HSE06 predicts that triclinic Cs3Eu4KMo8O32 [P1] has a theoretical E_gap of 3.18 eV.

an optimally tuned hybrid with spin-orbit coupling gives tetragonal AlCd2CuS4 [I-4] a theoretical E_gap of 2.61 eV.

r2SCAN+rVV10 predicts that Sc3Si5 [P-62m] has a net magnetic moment μ of 0.00 μB/atom.

r2SCAN+rVV10 gives monoclinic S5SbSc6 [C2/m] a degree of elongation of the equilibrium particle shape of 1, an equilibrium morphology flatness of 1.01, a fraction of the Wulff shape covered by the predominant {hkl} family of 67 %, a ⟨γ⟩_Wulff of 0.71 J/m^2, a 5 nm particle formation energy of -1.806 eV atom⁻¹ and an ECS sphericity of 0.81.

HSE06 predicts that tetragonal S4SeZn5 [I-4m2] has a theoretical min. direct gap of 3.11 eV.

r2SCAN predicts that the (110) surface of BeCdSi2As4 [I-4] has an E_surf of 0.74 J/m^2.

the study of doping limits (r2SCAN+rVV10, against HSE06's band edges) gives tetragonal CaHI [P4/nmm] an n-type pinning energy below the CBM of -0.36 eV and a lowest Fermi level attainable by p-type doping, referenced to the VBM of 1.82 eV.

HSE06 predicts that YAuO2 [P63/mmc] has a theoretical E_gap of 3.65 eV.

r2SCAN+rVV10 predicts that monoclinic AsSb2Se2 [C2/m] has a lowest E_f (antisite pair) of 0.25 eV.

the study of a defect (r2SCAN, against HSE06's band edges) gives Cd-site Tl in orthorhombic BeCd3O4 [Pmn21] a ΔHf of the defect at EF = E_VBM + Eg/2 in its most favorable growth limit of -0.73 eV and a defect formation energy at mid-gap on the lowest-energy site under the most favorable growth conditions of -0.73 eV.

r2SCAN gives the (123) orthorhombic NbRh5Ti6 surface [Immm] a WF of 4.32 eV.

learned potential, on a structure that it relaxed and DFT didn't predicts that the (110) surface of Mn4Co5Zn [P4/mmm] (slab: large) has a sulfur adsorption energy predicted by a machine-learning interatomic potential on a structure optimised by the potential rather than by DFT of -2.55 eV.

r2SCAN predicts that orthorhombic Gd2O4Sr [Pnma] has a crystallographic density Dx of 7.31 g/cm³, an energy above the convex hull of competing phases of -1 meV per atom and an E_coh of 6.54 eV atom⁻¹.

r2SCAN predicts that orthorhombic S2Sc4Te [Pnma] (non-spin-polarized) has a crystallographic density Dx of 4.31 g/cm³, an E_coh of 5.06 eV atom⁻¹ and a total DOS at the Fermi energy of 0.507 per eV per atom.

HSE06+D3 gives monoclinic GaSmTe2 [P21/m] (remark: 4f levels left out) a theoretical E_gap of 1.15 eV.

r2SCAN predicts that ErCu4Be [R3m] has an enthalpy of formation of -0.21 eV atom⁻¹.

r2SCAN predicts that the (112) tetragonal FePd7 surface [I4/mmm] has an E_surf of 1.76 J/m^2.

r2SCAN gives Ti8ON4 [P-4m2] a crystallographic density Dx of 5.05 g/cm³, an energy above the convex hull of competing phases of 53 meV per atom, an E_coh of 6.27 eV atom⁻¹ and a total DOS at the Fermi energy of 0.60 per eV per atom.

r2SCAN gives Zr3Fe4Si4 [Immm] an enthalpy of formation of -0.62 eV atom⁻¹.

LDA against the same mixture relaxed again predicts that full-Heusler AlAu2Sc (compare: mixture) has a LDA decomposition energy (compound minus competing-phase mixture) of 8 meV per atom.

r2SCAN predicts that the (01-12) trigonal AsS2Y3 surface [P-3m1] (remark: on (01−12), with the saddle 0.04 eV below the gas) has a r2SCAN activation energy for H2O dissociation from the gas phase of 0.00 eV.

r2SCAN predicts that YAsO3 [R3m] has a net magnetic moment μ of 0.00 μB/atom.

RPBE predicts that the (0001) rhombohedral Ba2CuGa surface [R3m] has an Ead of N using RPBE of -0.25 eV.

r2SCAN gives the (100) body-centered cubic Ag surface a WF of 4.02 eV. Experimentally, Ag (Fm-3m) has a work function of 4.38 eV (single crystal, (100) face, angle-resolved photoemission).

HSE06 gives monoclinic Ag2K2Se4Sn [P2/c] a theoretical E_gap of 1.81 eV. In the lab, Ag2K2Se4Sn (monoclinic) shows a band gap of 1.8 eV (single crystal).

r2SCAN predicts that the (010) surface of Sc5Rh2Ga4 [Pbam] has an E_surf of 1.50 J/m^2.

r2SCAN+rVV10 gives the (110) tetragonal N2NbTi surface [P4/mmm] an E_surf of 1.63 J/m^2.

HSE06 gives Pb2MgWO6 [Fm-3m] a minimum vertical separation between the two lowest conduction bands near the CBM (HSE06, up to 5 eV) of 0.00 eV.

r2SCAN gives monoclinic AgTa2Te4 [C2/m] an enthalpy of formation of -0.32 eV atom⁻¹.

r2SCAN+rVV10 gives orthorhombic LuNi [Pnma] a net magnetic moment μ of 0.00 μB/atom.

DD-r2SCANH with spin-orbit coupling gives monoclinic Cu2K2S4Th [C2/m] a theoretical E_gap of 2.44 eV. As measured, it has an optical gap of 2.17 eV (at an unstated temperature, by optical spectroscopy).

r2SCAN predicts that cubic Cu7Si [Fm-3m] has a crystallographic density Dx of 8.53 g/cm³, an energy above the convex hull of competing phases of 12 meV per atom, an E_coh of 4.03 eV atom⁻¹ and a total DOS at the Fermi energy of 0.23 per eV per atom.